Computed values

[HSEsol] potassium lithium manganese oxide KLiMn3O6 (C2, monoclinic) (remark: doubtful: the run may have ended in a false, metastable or unconverged electronic or spin state): largest atomic spin magnetic moment = 3.722 μB
[DFT-PBE] Cd2SnGeO6 (R3, rhombohedral), +1.6% biaxial strain parallel to (0001) (remark: doubtful): hole effective mass (harmonic mean over directions) = 3.070 m₀, elastic strain energy = 5.802 meV atom⁻¹
[DFT-HSE06] tetragonal BaTiO3 (P4mm, tetragonal): calculated min. direct gap = 3.712 eV; vs observed: smallest direct gap = 3.05 eV (298 K, optical absorption)
[PBE+U] terbium silver manganese oxide TbAgMn6O8 (R3, rhombohedral): ΔHf = -1.9 eV per atom
[rev-vdW-DF2] B2NP (P-6m2) (remark: without LO-TO splitting): highest optical phonon frequency at Γ = 1339 1/cm
[DFT-PBEsol] Pt4SiGe3 (Pm, monoclinic), +0.5% biaxial strain parallel to (100): density of states N(E) averaged over approximately EF ± 0.2 eV = 0.248 states/eV per atom, elastic strain energy = 0.508 meV atom⁻¹, mean in-plane stress σ∥ (positive = tensile) = 1.112 GPa
[DFT (LDA)] intermetallic TaCoNiAl (P4mm, tetragonal): density of states N(E) averaged over approximately EF ± 0.2 eV = 0.672 states/eV per atom, average vF = 3.536 10⁵ m/s
[DFT-PBE] intermetallic TiMoRu2 (P4/mmm, tetragonal), cell parameters taken from TiTaRu2: density of states N(E) averaged over approximately EF ± 0.2 eV = 0.886 states/eV per atom, average vF = 3.329 10⁵ m/s
[rev-vdW-DF2] BAs (P63/mmc) (remark: without LO-TO splitting): highest optical phonon frequency at Γ = 812 1/cm; vs observed: BAs (zinc blende, F-43m): highest zone-centre phonon = 698 cm⁻¹ (single crystal, 294 K, Raman spectroscopy)
[DFT-PBE] magnesium rhenium oxide MgRe4O8 (R-3m, rhombohedral) (remark: doubtful: it includes the strain energy of another functional's geometry): ΔHf = -1.3 eV per atom
[PBE+U] InVSi2O6 (C2/c, monoclinic): ΔHf = -2.6 eV per atom
[DFT-r2SCAN] cadmium manganese oxide Cd2MnO3 (Immm, orthorhombic): net magnetization = 0.0 μ_B/atom